DFT results

Task: estimate the HSEsol result for Y₄Se₃ (R-3m).
Answer: calculated energy band gap 0.0 eV

Q: What does r²SCAN give for 2H-SiGe (uniaxial strain ∥ [0001]: -3.6%, transverse dimensions constant)?
A: The calculated energy band gap is 0.5 eV.
As measured, Si0.5Ge0.5 (alloy, amorphous) has an optical gap of 1.43 eV (film, hydrogenated a-Si,Ge:H, about 50 at.% Ge, magnetron sputtered, Tauc plot).

Task: estimate the PBE0 result for InGaAs₂ (Cm) (ε_[010] = +0.8%, uniaxial).
Answer: calculated energy band gap 1.4 eV
In experiments on unstrained Ga0.5In0.5As (alloy, F-43m), the band gap is 0.75 eV.

Q: What does AM05 give for Hf₂Ti₂CN₃ (R3m) (+2% isotropic strain within the (0001) plane)?
A: The calculated energy band gap is 0.0 eV.

Task: estimate the HSE06@PBE result for Ge2SiN4 (I-42d).
Answer: calculated energy band gap 4.1 eV

Task: estimate the r2SCANh result for MgSnSSe (P-6m2) (under an applied pressure of 6 GPa).
Answer: calculated energy band gap 0.0 eV

Q: What does HSE06 give for cubic perovskite lead metastannate (under an applied pressure of 9 GPa) (remark: doubtful: the step to a band edge, which was taken from another method's bands, may not hold here)?
A: The calculated energy band gap is 3.4 eV.
Measurements on PbSnO3 (Fd-3m) at ambient pressure find a band gap of 2.8 eV (powder, UV-vis diffuse reflectance).

Task: estimate the HSE06 result for InB7N8 (Cmm2) (at 2 GPa).
Answer: calculated energy band gap 3.7 eV

Task: estimate the GW (G₀W₀@LDA) result for tetragonal perovskite lead titanate (-2% isotropic strain within the (001) plane).
Answer: calculated energy band gap 3.6 eV

Task: estimate the HSE06 result for MnSnSe₃ (R3) (ε_[0001] = -2%, uniaxial).
Answer: calculated energy band gap 0.0 eV

Q: What does GGA-PBEsol give for cubic potassium tantalate?
A: The calculated energy band gap is 2.1 eV.
In experiments on it, the band gap is 3.5 eV (n-type).

Q: What does r²SCAN give for Sn2ZrTiO6 (Amm2) (+1.5% biaxial strain in the (001) plane, other dimensions held)?
A: The calculated energy band gap is 2.3 eV.

Q: What does LDA give for MgGeO₂ (P4mm) (in the MgSnO₂ lattice)?
A: The calculated energy band gap is 1.5 eV.

Task: estimate the TPSS result for Ba₂N (dibarium nitride) (R-3m).
Answer: calculated energy band gap 0.0 eV
In experiments on it, the band gap is 0 eV (metallic, no gap).

Task: estimate the GGA-PBEsol result for VTa₂NbO₈ (Cmmm) (-2% isotropic strain within the (010) plane).
Answer: calculated energy band gap 0.0 eV

Q: What does SCAN give for InGa₃Sb₄ (P3m1)?
A: The calculated energy band gap is 0.0 eV.
In the lab, Ga0.75In0.25Sb (alloy, F-43m) shows a band gap of 0.5 eV (polycrystal, 300 K, electrical and optical).

Q: What does PBE0 give for Hf₂N₂O (I4/mmm)?
A: The calculated energy band gap is 3.7 eV.

Task: estimate the PBE+rVV10L result for Ti₂N₂O (Cmc2₁).
Answer: calculated energy band gap 2.1 eV

Task: estimate the HSE06 result for a nanosheet of ScBiSe₂Te.
Answer: calculated energy band gap 2.1 eV

Task: estimate the mBJ result for wurtzite aluminum nitride (ε_[11-20] = +2.4%, uniaxial).
Answer: calculated energy band gap 5.0 eV
In experiments on unstrained AlN (wurtzite, P63mc), the band gap is 6.2 eV (298 K).

Task: estimate the GW (G₀W₀@PBEsol) result for rock-salt lead telluride.
Answer: calculated energy band gap 1.1 eV
Experiment gives PbTe (Fm-3m) a band gap of 0.3 eV (approximate).

Q: What does LDA give for rock-salt lanthanum nitride (Fm-3m) ([110], [001] shear strain component = +4.5%)?
A: The calculated energy band gap is 0.0 eV.

Q: What does GW (G₀W₀@LDA) give for 2H-SnS2 (P-3m1)?
A: The calculated energy band gap is 2.0 eV.
Experiment gives it a band gap of 2.48 eV (2H polytype, hexagonal layered, single crystal, 0 K, FTIR optical absorption).

Task: estimate the HSE03 result for Zn₅Ge₃O₈ (Cm) (in the Sn₅Ge₃O₈ lattice).
Answer: calculated energy band gap 0.0 eV